Simulation summary

Calculations on Ta<sub>3</sub>Ti (010) (Cmmm, #65) (7.0 Å film) with DFT-PBE yield a surface energy σ of 2.20 J m⁻². Calculations on aluminum-site cadmium (CdAl) in ScIn<sub>2</sub>AlO<sub>6</sub> (R3, #146) (1 in 4) with DFT-PBE yield a unit-cell parameter a of 5.386 angstrom, a c lattice constant of 14.38 angstrom, an average nearest-neighbor distance at the 6-coordinate dopant site of 2.243 angstrom and a per-atom volume change ΔV/V<sub>0</sub> of 3.734 %. With DFT (LDA), we obtain for a neutral missing tellurium atom (VTe) (site 2 of 4) in BaSrGa<sub>4</sub>Te<sub>8</sub> (C2, #5) (28-atom cell, from the pure elements) (remark: doubtful: it includes the strain energy of another functional's geometry) a defect formation energy of 1.97 eV. Calculations on Al<sub>2</sub>Ga<sub>4</sub>PN<sub>5</sub> (P1, #1) with SevenNet-l3i5 (machine-learned potential) yield a Hill shear modulus of 69.43 GPa, a Hill-averaged Young's modulus of 178.9 GPa, a frequency of the highest optical mode at Γ in the computed cell of 646.7 cm^-1, an enthalpy of mixing ΔH<sub>mix</sub> from the Cm end members Ga<sub>6</sub>PN<sub>5</sub> and Al<sub>6</sub>PN<sub>5</sub> of 5.446 meV atom⁻¹, a Hill-averaged Poisson ratio of 0.288 and a H<sub>V</sub> (empirical estimate) of 10.48 GPa. Calculations on titanium-site scandium (ScTi) (site 1 of 2) in BST50 (Cm, #8) (1 in 6) with LAK (remark: doubtful: it includes the strain energy of another functional's geometry) yield a substitutional energy of 1.56 eV. With DFT-r2SCAN, we obtain for phosphorus-site selenium (SeP) (8-fold site) in tungsten diphosphide (C2/m, #12) (1 in 24) a density of electronic states g(E) within roughly 0.4 eV on either side of the Fermi level of 0.298 states/eV per atom. With DFT-r2SCAN, we obtain for a neutral germanium-on-silicon antisite defect (GeSi) in Ge<sub>3</sub>Si (P3m1, #156) (36-atom cell, Ge-rich) (remark: doubtful: it includes the strain energy of another functional's geometry) a defect formation energy of 0.11 eV. Calculations on AlIn<sub>3</sub>As<sub>4</sub> (P-43m, #215) with PBE0 yield a calculated band gap of 1.64 eV. Calculations on CaCl2-type titanium dioxide (Pnnm, #58) (under -1.2% of biaxial strain in the (100) plane) with DFT (LDA) yield a calculated widest gap in the density of states around E<sub>F</sub> of 1.885 eV and a calculated E<sub>gap</sub> (HOMO-LUMO) of 1.885 eV. When unstrained TiO2 (tetragonal) is measured, the band gap is 3.1 eV. With DFT-PBEsol, we obtain for a neutral cadmium-on-tellurium antisite defect (CdTe) (next to 4 Cd) in Cd<sub>4</sub>MnTe<sub>5</sub> (I-4, #82) (30-atom cell) an average outward displacement of the defect's nearest neighbors of 0.027 angstrom and a maximum atomic displacement in the host lattice of 0.191 angstrom. Calculations on zirconium diphosphide (010) (Pnma, #62) (7.0 Å film) with DFT (LDA) (remark: doubtful: it includes the strain energy of another functional's geometry) yield a surface energy σ of 1.80 J m⁻². With DFT (LDA), we obtain for nitrogen-site germanium (GeN) in actinium nitride (P6<sub>3</sub>mc, #186) (1 in 24) a density of electronic states g(E) within roughly 0.4 eV on either side of the Fermi level of 0.281 states/eV per atom. With PBE+D3, we obtain for a two-dimensional structure of P-gold(I) bromide (4 layers) an IP of 5.02 eV. Calculations on a two-dimensional structure of Bi<sub>5</sub>SbTe<sub>8</sub>Se with DFT-PBEsol (remark: doubtful) yield an IP of 5.34 eV. Calculations on L10-ordered MnGa with AM05 yield a calculated band gap of 0.00 eV. With DFT-PBE, we obtain for TaNbC<sub>2</sub> (11-20) (P-6m2, #187) (4.5 Å film) a surface energy σ of 2.55 J m⁻². Calculations on a two-dimensional structure of boron nitride (P-6m2, #187) (2 layers) with DFT-PBE (remark: doubtful) yield an IP of 5.82 eV. Calculations on the neutral beryllium self-interstitial (Be<sub>i</sub>) in CsBe<sub>2</sub>BO<sub>3</sub>F<sub>2</sub> (R32, #155) (36-atom cell) with DFT-r2SCAN yield a calculated widest gap in the density of states around E<sub>F</sub> of 3.240 eV and a calculated E<sub>gap</sub> (HOMO-LUMO) of 2.929 eV. As measured, undoped CsBe2BO3F2 (R32) has an optical gap of 8.23 eV (UV absorption edge). With PBE0@PBE, we obtain for the (11-20) surface of BaCaF4 (R-3m) (4.1 Å film) an E<sub>vac</sub> − E<sub>CBM</sub> of 0.59 eV. With DFT-PBEsol, we obtain for SnSiGe<sub>2</sub>S<sub>8</sub> (C2, #5) a hole conductivity effective mass (directional harmonic mean) of 0.709 m_0 and an enthalpy of mixing ΔH<sub>mix</sub> from the C2 end members SiGe<sub>3</sub>S<sub>8</sub> and Sn<sub>3</sub>SiS<sub>8</sub> of 2.211 meV atom⁻¹. With DFT-r2SCAN, we obtain for HgZnSeTe (11-20) (P3m1, #156) (4.3 Å film) a calculated band gap of 2.27 eV. Calculations on chalcopyrite LiInSe2 (I-42d) with revTPSS yield a calculated band gap of 1.87 eV. In the lab, LiInSe2 (Pna21) shows a band gap of 2.85 eV. Calculations on nitrogen-site oxygen (ON) (next to 3 Mo and 3 W) in WMo<sub>3</sub>N<sub>4</sub> (P-6m2, #187) (1 in 16) with DFT-PBE (remark: doubtful: it includes the strain energy of another functional's geometry) yield a substitutional energy of -0.01 eV. With SCAN, we obtain for CuPt-ordered Ga<sub>2</sub>PAs (11-20) (8.0 Å film) an E<sub>vac</sub> − E<sub>CBM</sub> of 4.00 eV. Calculations on the (11-20) surface of ferroelectric LiTaO3 (R3c) (10.3 Å film) with HSE06@PBE yield an IP of 8.01 eV. With DFT-r2SCAN, we obtain for CoNiAl<sub>2</sub> (110) (P4/mmm, #123) (6.0 Å film) a calculated band gap of 0.00 eV. With DFT-PBE, we obtain for PdNiSi<sub>2</sub> (110) (P4mm, #99) (4.6 Å film) an electron work function of 4.75 eV. Calculations on SiGe (P-6m2) with PET-OMat-S (machine-learned potential) yield an average volume per atom of 22.0 A^3/atom. With DFT-PBE, we obtain for the (001) surface of Na4SnS4 (P-421c) (3.5 Å film) an IP of 5.62 eV. Calculations on a neutral missing zinc atom (VZn) (site 2 of 2) in CdZn<sub>2</sub>Te<sub>3</sub> (P3m1, #156) (24-atom cell) with PBEsol+D3(BJ) yield a net spin magnetization integrated over the cell of 0.001 Bohr magnetons and a largest atomic spin magnetic moment of 0.000 Bohr magnetons. Calculations on the (100) surface of LaNi2P2 (I4/mmm) (8.0 Å film) with PET-OMat-S (machine-learned potential) yield a surface energy σ of 1.04 J m⁻². Calculations on MnFe<sub>3</sub> (R-3m, #166) with MEAM (force field) yield a lowest ω<sub>opt</sub>(Γ) (< 0 if imaginary) of 72.56 cm^-1.